DFT results

According to DFT-r2SCAN, ReFeB (No. 62) (no spin) has a density of 14.25 g/cm³, a cohesive energy of 6.23 eV/atom and a states at Fermi level of 0.541 per eV per atom.
According to a calculation of masses (PBEsol's bands fitted to HSE06's, without spin-orbit coupling), Ca2HfS4 (No. 65) (carriers: electrons) has a least vertical distance from the electrons' band to the next, near its edge, in HSE06 of 0.47 eV.
At the DD-RSH-CAM with spin-orbit coupling level, SrGa2AsH2 (No. 8) shows a calculated band gap of 1.51 eV.
At the a learned potential, harmonic, on a structure that the potential relaxed and DFT didn't level, RuRhSb2 (No. 11) (element: Sb) shows a lowest optical phonon at Γ (negative if imaginary) by a learned potential of 83 cm⁻¹, a highest phonon at Γ without the LO shift by a learned potential of 252 cm⁻¹, a lowest phonon among the waves that double the cell (negative if imaginary) by a learned potential of 55 cm⁻¹, a most imaginary phonon (negative, or 0 if there is none) by a learned potential of 0 cm⁻¹, a top of the phonon spectrum by a learned potential of 261 cm⁻¹ and a mean phonon frequency by a learned potential of 162 cm⁻¹.
At the DFT-r2SCAN level, CeGeO4 (No. 141) (remark: without LO-TO splitting) shows a top optical phonon of 827 cm⁻¹.
According to r2SCAN+rVV10, Li2AgSb (No. 216) (remark: without LO-TO splitting) has a top optical phonon of 311 cm⁻¹.
At the r2SCAN+rVV10 level, Na2GeSeCl2 (No. 31) shows a volume of 22.4 Å³ per atom.
At the DFT-r2SCAN level, Ag7Sn (No. 225) shows a shear modulus of 27 GPa and a Young's modulus of 75 GPa.
According to r2SCAN+rVV10, Ni2SbTe2 (No. 166) has an energy of formation of -0.10 eV per atom.
When ThSi2 (P6/mmm) is measured, the volume is 19.35 Å³/atom (diffraction). At the r2SCAN+rVV10 level, ThSi2 (P6/mmm) shows a volume of 20.3 Å³ per atom.
According to r2SCAN, from the optical spectrum, rutile TaO2 (No. 136) has a plasma energy of the free electrons of 4.92 eV.
According to DFT-r2SCAN, Y2Ti3MoO12 (No. 14) has a density of 4.92 g/cm³ and an energy above competing phases of 4 meV/atom.
At the r2SCAN, of the electrons alone, at long wavelengths level, tetragonal BiOI (P4/nmm) shows a refractive index of 2.618 and a birefringence of 0.464.
At the DFT-HSE06 level, KP8 (No. 13) shows a calculated least direct gap of 2.28 eV.
Measurements on BaS2 (C2/c) find a volume of 29.04 Å³/atom (diffraction). At the r2SCAN+rVV10 level, BaS2 (I4/mcm) shows a volume of 27.2 Å³ per atom.
According to r2SCAN+rVV10, Nb3Se5Br7 (No. 11) has a net moment of 0.00 μB per atom.
According to r2SCAN, of the electrons alone, Cu4TiSe4 (P-43m) has a refractive index of 3.100 and a birefringence of 0.000.
According to r2SCAN+rVV10, Cs2SrCl4 (No. 55) has a static permittivity of 5.3.
In the lab, LiBeAs (P4/nmm) shows a density of 3.41 g/cm³ (ZrSiS type, single crystal). According to rev-vdW-DF2, LiBeAs (No. 129) has a density of 3.51 g/cm³ and an energy above competing phases of -116 meV/atom.
As measured, K2MoO4 (monoclinic, C2/m) has a density of 3.105 g/cm³ (X-ray powder diffraction). According to DFT-r2SCAN, K2MoO4 (Pnma) has a density of 3.01 g/cm³, an energy above competing phases of 14 meV/atom and a cohesive energy of 4.94 eV/atom.
According to G₀W₀@r2SCAN (with r2SCAN's spin-orbit coupling added), SrCaSi (No. 62) has a calculated least direct gap by G0W0 with spin-orbit coupling of 1.02 eV and a calculated excess of the least direct gap over the band gap by G0W0 with spin-orbit coupling of 0.02 eV.
According to DFT-r2SCAN, RbNbMoO6 (No. 46) has a net moment of 0.00 μB per atom.
At the DFT-r2SCAN level, AgNbO3 (No. 26) shows an energy of formation of -2.08 eV per atom.
At the DFT-PBEsol level, Ca4TiN4 (No. 2) shows an energy of formation of -1.26 eV per atom.